At the HSE03 level, a two-dimensional structure of tin nickel bromide SnNiBr$_{4}$ shows a calculated band gap E$_{g}$ of 1.83 eV.
At the PBEsol level, orthorhombic CdSbSnBr in Pmmn shows a calculated band gap E$_{g}$ of 0.00 eV.
At the revTPSS level, triclinic Li$_{2}$BiAsF$_{12}$ in P$\bar{1}$ shows a calculated band gap E$_{g}$ of 3.01 eV.
According to GW (G0W0 from PBE), rock-salt AgCl in Fm-3m has a calculated band gap E$_{g}$ of 2.18 eV. In experiments on AgCl (Fm-3m), the band gap is 3.25 eV (indirect).
According to PBE, orthorhombic Fe$_{5}$Co$_{3}$PtNi intermetallic in Amm2 (biaxially strained by +2% in the (001) plane) has a calculated band gap E$_{g}$ of 0.00 eV.
At the HSE06@PBE level, monoclinic SnGe$_{2}$Se$_{3}$ in Cm shows a calculated band gap E$_{g}$ of 0.18 eV.
At the HSE06 level, a sheet of WTeS shows a calculated band gap E$_{g}$ of 1.90 eV.
According to rev-vdW-DF2, monoclinic ordered Sn$_{0.5}$Ge$_{0.5}$S$_{0.5}$Se$_{0.5}$ in Pm (biaxially strained by +2% in the (001) plane) has a calculated band gap E$_{g}$ of 0.85 eV.
According to PBE0@PBE, perovskite BaZrS$_{3}$ in Pnma has a calculated band gap E$_{g}$ of 2.67 eV. In experiments on it, the band gap is 1.81 eV (distorted perovskite, ceramic, 300 K, photoluminescence).
At the r2SCAN level, trigonal YLiOS in P3m1 shows a calculated band gap E$_{g}$ of 2.55 eV.
At the GFN1-xTB (tight binding) level, Ge3Si in P-4m2 (-2% biaxial strain in the (100) plane) shows a calculated band gap E$_{g}$ of 0.00 eV.
At the HSEsol level, monoclinic Cd$_{2}$AsPTe$_{6}$ in Cm (uniaxial ε_[010] = +1.5%, ε$_{⊥}$ = 0) shows a calculated band gap E$_{g}$ of 0.62 eV.
At the HSE06@PBE level, monoclinic magnesium tin oxide MgSn$_{5}$O$_{6}$ in Pm (external pressure of 5 GPa) shows a calculated band gap E$_{g}$ of 1.03 eV.
According to mBJ, cubic barium lead tin oxide Ba$_{2}$PbSnO$_{6}$ in Fm$\bar{3}$m has a calculated band gap E$_{g}$ of 0.57 eV.
According to HSE06@PBE, rutile SnO$_{2}$ in P4$_{2}$/mnm ([100], [001] shear strain component = +3.38%) has a calculated band gap E$_{g}$ of 2.71 eV. Experimentally, unstrained SnO2 (rutile, P42/mnm) has a band gap of 3.6 eV (single crystal).
At the PBEsol level, hexagonal nickel silicide Ni$_{7}$Si$_{4}$ in P$\bar{6}$m2 (+3% (0001) biaxial strain, out-of-plane dimension fixed) shows a calculated band gap E$_{g}$ of 0.00 eV.